Calculated properties

When unstrained HgSe (F-43m) is measured, the volume is 27.98 Å³/atom (diffraction). zinc-blende HgSe (F-43m) (+4.5% biaxial strain in the (001) plane) was studied in MACE-MPA-0 (machine-learned potential), where its mean atomic volume equals 31.5 Å^3/atom.

Hg2ZnTe3 (P3m1) was studied in PBE+D3(BJ), where its mean atomic volume equals 32.6 Å^3/atom.

Within DFT-PBE, Al2NiPt (Pmn2_1, No. 31) (biaxially strained by -1% in the (100) plane) is found to have a mean atomic volume of 13.9 Å^3/atom.

Within DFT (LDA), GaInP2 (P3m1, No. 156) is found to have a mean atomic volume of 22.2 Å^3/atom.

Within rigid-ion Morse (force field), TiSi3O8 (R-3m) (R-3m order with 50% unlike pairs) is found to have a mean atomic volume of 18.5 Å^3/atom.

Al4AsP2Sb (Pmm2, No. 25) was studied in DFT-PBE, where its mean atomic volume equals 23.6 Å^3/atom.

Mg5PbS3Se3 (Cm, No. 8) (at p = 4 GPa) was studied in DFT (LDA), where its mean atomic volume equals 22.9 Å^3/atom.

Within DFT-r2SCAN, K3Nb2O9Ta (Amm2, No. 38) is found to have a mean atomic volume of 12.9 Å^3/atom.

Within MACE-MPA-0 (machine-learned potential), SiSn (P6_3mc, No. 186) is found to have a mean atomic volume of 27.4 Å^3/atom.

TiNbSi2 (Immm) (-3.6% uniaxial strain along [010]) was studied in DFT-PBEsol, where its mean atomic volume equals 14.6 Å^3/atom.

NbO4V (Cmmm, No. 65) (biaxially strained by +2% in the (100) plane) was studied in MACE-MPA-0 (machine-learned potential), where its mean atomic volume equals 12.0 Å^3/atom.

As measured, unstrained MnS4Sb2 (Pnma) has a volume of 22.45 Å³/atom (diffraction). monoclinic MnS4Sb2 (biaxially strained by +1.5% in the (001) plane) was studied in r2SCAN+rVV10, where its mean atomic volume equals 23.7 Å^3/atom.